Computed values

With GGA-PBEsol, we obtain for Al2GeSiO7 [Cm, monoclinic] (remark: doubtful) a calculated smallest direct gap of 3.521 eV.
With HSE06, we obtain for a nanosheet of Sc2BiSbSe4Te2 (+1% biaxial strain in its plane) a calculated smallest direct gap of 1.936 eV.
Calculations on Mg2ZnO3 [P-3m1] (-0.5% uniaxial strain along [0001]) with GW (G0W0@PBE) yield a calculated smallest direct gap of 5.186 eV.
Calculations on a nanosheet of ScSbSeTe2 with HSE06 yield a calculated smallest direct gap of 1.563 eV.
Calculations on ordered Mg0.5Zn0.5O [Cm, monoclinic] (+1.5% uniaxial strain along [100], other dimensions held) with PBE0@PBE yield a calculated smallest direct gap of 4.265 eV. When Mg0.5Zn0.5O (alloy, P63mc) is measured, the band gap is 4.5 eV (film).
With HSE06, we obtain for phenacite-type germanium nitride a calculated smallest direct gap of 3.637 eV.
With HSE06@PBE, we obtain for Li5AgCl6 [P-3m1, trigonal] (-4.5% uniaxial strain along [1-100], other dimensions held) a calculated smallest direct gap of 5.076 eV.
Calculations on ordered WSe0.25Te1.75 [P3m1, trigonal] with HSE06@PBE yield a calculated smallest direct gap of 1.065 eV.
With r²SCAN, we obtain for Ga3Sc2Sb5 [Imm2] a calculated smallest direct gap of 0.980 eV.
With GW (G0W0@LDA), we obtain for KNbO3 [Amm2] a calculated smallest direct gap of 4.648 eV.
Calculations on a nanosheet of ZrSnSe4 (+1.5% biaxial strain in its plane) with HSE06 (remark: doubtful: the gap is so narrow that the bands may be crossed or inverted) yield a calculated smallest direct gap of 0.845 eV.
Calculations on Ge3Si [R3m] with GW (G0W0@PBE) yield a calculated smallest direct gap of 1.034 eV.